Simulation summary

crystal & symmetry & system & experiment & theory & average volume per atom [Å³ per atom] \\
\hline
Tl16Hg7WTe16 & P1 & - & - & r2SCAN & 35.0 \\
Tl$_{2}$GeF$_{6}$ & P-3m1 & - & - & r2SCAN & 15.9 \\
ScCo$_{47}$Ga$_{16}$ & Fmm2 & - & - & r2SCAN & 11.6 \\
MgCd$_{24}$Be$_{7}$O$_{32}$ & Cm & - & - & HSE06 & 13.4 \\
Zr4O5N2 & I4cm & - & - & r2SCAN & 11.9 \\
BiAl(BO3)2 & R-3 & - & - & r²SCAN+rVV10 & 10.1 \\
Ag$_{8}$Ta(BC$_{4}$N$_{4}$)$_{7}$(CN)$_{4}$ & R3 & - & - & r2SCAN & 19.0 \\
La$_{4}$O & Pm-3m & - & - & r²SCAN+rVV10 & 27.6 \\
Be$_{15}$MoO$_{16}$ & Cm & - & - & r2SCAN & 7.3 \\
Cu$_{2}$HgSnSe$_{2}$S$_{2}$ & C2 & - & - & HSE06+D3 & 22.1 \\
In11VW12O48 & Cmmm & - & - & r²SCAN+U & 12.0 \\
Na$_{2}$Bi & Immm & - & - & r2SCAN & 28.0 \\
Sb(BF$_{4}$)F$_{4}$ & Cmcm & - & - & r²SCAN+rVV10 & 12.8 \\
Mg$_{4}$ZnS$_{5}$ & I-4m2 & - & - & r2SCAN & 22.0 \\
RbPrTe4 & P4/nbm & - & volume 36.39 Å³/atom (diffraction) & r²SCANh & 37.6 \\
Ca$_{2}$Cu$_{7}$Al$_{3}$ & P2/m & - & - & r2SCAN & 15.7 \\
Sc$_{3}$Hf$_{5}$N$_{8}$ & R-3m & - & - & PBEsol & 11.3 \\
PbPd$_{2}$O$_{4}$ & I4$_{1}$/a & - & - & r2SCAN & 12.2 \\
ZnSb4(NH3)6S7 & P-1 & - & - & r²SCAN+D4 & 13.9 \\
MnCo$_{5}$Al$_{6}$ & Cmmm & - & - & r2SCAN & 11.7 \\
palmierite-type Ba$_{3}$(PO$_{4}$)$_{2}$ & - & non-spin-polarized & Ba3(PO4)2 (R-3m): volume 14.63 Å³/atom (300 K, diffraction) & r2SCAN & 14.7 \\
La$_{3}$Au$_{3}$Sb$_{4}$ & I-43d & - & - & r2SCAN & 26.6 \\
Ti3GeO8 & C222 & - & - & HSE06 & 11.1 \\
In$_{3}$GaTe$_{4}$ & I-42m & - & - & r²SCAN+rVV10 & 31.0 \\
La$_{3}$AlC$_{3}$ & Pmma & - & - & r²SCAN+rVV10 & 21.7 \\
BiZrO$_{4}$ & P-1 & - & - & r²SCAN+rVV10 & 13.0 \\
ScTi$_{4}$N$_{5}$ & I4/m & - & - & r2SCAN & 9.8 \\
Sc3NiAl3Si2 & P-62m & - & - & r2SCAN & 16.4 \\
Sc2S3 & Fddd & - & - & r2SCAN & 21.4 \\
B2 AuCd & Pm-3m & - & volume 18.30 Å³/atom (diffraction) & PBEsol & 18.2 \\
yavapaiite-type BaHf(PO$_{4}$)$_{2}$ & - & - & - & r2SCAN & 14.9 \\
CaPd$_{4}$Ga$_{6}$ & P-6m2 & - & - & r2SCAN & 17.0 \\